Simulation summary

1. WMoS3Se (space group P3m1), neutral S vacancy (site 1 of 3), 24-atom cell: PBE0@PBE calculated largest energy gap near the Fermi level 1.672 eV, calculated HOMO-LUMO gap 1.672 eV
2. tetragonal NiCoMn2 (space group P4/mmm): DFT-PBEsol (remark: without LO-TO splitting) highest optical phonon frequency at Γ 300 cm-1
3. monoclinic LuNbO4 (lutetium niobate) (space group P2_1): DFT-PBE B_0 157 GPa
4. tetragonal rutile vanadium dioxide: DFT (LDA) total magnetic moment per atom 0.33 μ_B/atom
5. SnGeSb2Te5 (space group Cm), (010) surface, 12.2 Å film: DFT-HSE06 calculated energy gap 0.95 eV
6. Al2B2N3P (space group Cm), (010) surface, 6.7 Å film: PBE+D3 ionization potential (IP) 4.92 eV
7. rhombohedral InAlGa2O6 (space group R3), cadmium substitutional on gallium (site 2 of 2), site fraction 1/8: DFT-PBEsol total magnetic moment per cell 0.998 Bohr magnetons, largest atomic spin magnetic moment 0.086 Bohr magnetons
8. Ti5C2N3 (space group C2/m), neutral N vacancy (site 2 of 2), 30-atom cell: DFT-PBEsol density of states N(E) averaged over approximately E_F ± 0.4 eV 0.317 states/eV per atom
9. trigonal In2TeS (space group P3m1): PBE+D3(BJ) volumetric mass density 5.287 g/cm^3, mean NN distance 2.700 Å, lattice parameter along the a axis 4.114 Å, length of lattice vector c 16.68 Å, average distance between Te and its 3 nearest neighbours 2.808 Å
10. trigonal W2SSe3 (space group P3m1): r2SCAN+D3(BJ) lattice parameter along the a axis 3.263 Å, length of lattice vector c 12.91 Å
11. orthorhombic Au2Na4SbAs (space group Amm2): optB88-vdW calculated energy gap 0.48 eV
12. tetragonal MoTiN (100) (space group I-4m2), slab thickness = 6.4 Å: DFT (LDA) density of states N(E) averaged over approximately E_F ± 0.2 eV 0.888 states/eV per atom
13. orthorhombic HgNa (space group Cmcm): SevenNet-0 (machine-learned potential) (remark: doubtful) volume 26.4 A^3/atom; vs experiment: volume 25.26 Å³/atom (diffraction)
14. WMoSi4 (space group P21/m): DFT-PBEsol density of states N(E) averaged over approximately E_F ± 0.4 eV 0.126 states/eV per atom
15. MoFe2B4 (space group Immm): DFT-PBEsol total magnetic moment per atom 0.19 μ_B/atom
16. orthorhombic MoNbS4 (space group Pmma), neutral interstitial fluorine, 24-site supercell, all Δμ = 0 relative to the elemental phases: PBE+D3(BJ) defect formation enthalpy ΔH_f 0.12 eV
17. chalcopyrite copper indium diselenide (110), slab thickness = 8.3 Å: DFT-PBE mean NN distance 2.444 Å, distance between the top and bottom atomic planes of the slab 6.734 Å, minimum atomic pair distance r_min 2.345 Å
18. trigonal SiGe (space group P3m1), arsenic substitutional on germanium (site 3 of 6), site fraction 1/18: PET-OMat-S (machine-learned potential) ΔE_sub 0.28 eV
19. monoclinic TiHfSi2 (010) (space group P2_1/m), slab thickness = 7.4 Å: DFT-PBE WF 3.78 eV
20. monoclinic AlGaS3 (010) (space group Cm), slab thickness = 5.4 Å: DFT-PBEsol mean NN distance 2.243 Å, distance between the top and bottom atomic planes of the slab 6.359 Å, minimum atomic pair distance r_min 2.179 Å
21. monoclinic ScYLa2O6 (space group Pm): DFT-PBE average distance between Y and its 7 nearest neighbours 2.516 Å, average distance between Sc and its 7 nearest neighbours 2.441 Å
22. Mo2Se3Te (space group P3m1), neutral Se vacancy (site 3 of 3), 24-atom cell, from the pure elements: PET-OMat-S+D3(BJ) (machine-learned potential) defect formation enthalpy ΔH_f 3.45 eV
23. monoclinic Zn8Se2TeS5 (space group Pm): HSE06+D3(BJ) calculated energy gap 1.86 eV
24. tetragonal gamma-lithium aluminum oxide (001), slab thickness = 7.9 Å: LAK (remark: doubtful: it includes the strain energy of another functional's geometry) E_surf 1.83 J/m^2
25. Te2MoO9 (space group P-3m1): PET-OMat-S (machine-learned potential) volume 13.9 A^3/atom
26. trigonal Ga4Se3S (space group P3m1), mercury substitutional on gallium (site 2 of 8), doped with 12.5% mercury: DFT-HSE06 calculated HOMO-LUMO gap 0.000 eV
27. hexagonal NbTaC2 (11-20) (space group P-6m2), slab thickness = 9.2 Å: DFT-PBE WF 4.03 eV
28. SnS2 (space group Fd-3m): DFT-PBE volume 24.4 A^3/atom
29. V2HfMoO8 (space group Cmmm), Ni substituting for V, 1 in 4: DFT-r2SCAN density of states N(E) averaged over approximately E_F ± 0.4 eV 0.324 states/eV per atom, spin polarization P close to the Fermi level 88.67 %, total magnetic moment per cell 7.017 Bohr magnetons, largest atomic spin magnetic moment 1.625 Bohr magnetons
30. XA-type AlCoCr2: DFT-PBE (remark: doubtful) ΔH_f -0.04 eV per atom
31. rock-salt HfC (space group Fm-3m), Si substituting for C, 1 in 27: DFT-r2SCAN density of states N(E) averaged over approximately E_F ± 0.4 eV 0.127 states/eV per atom
32. TiAl4 (space group Immm), (001) surface, 7.0 Å film: DFT-PBE density of states N(E) averaged over approximately E_F ± 0.2 eV 1.039 states/eV per atom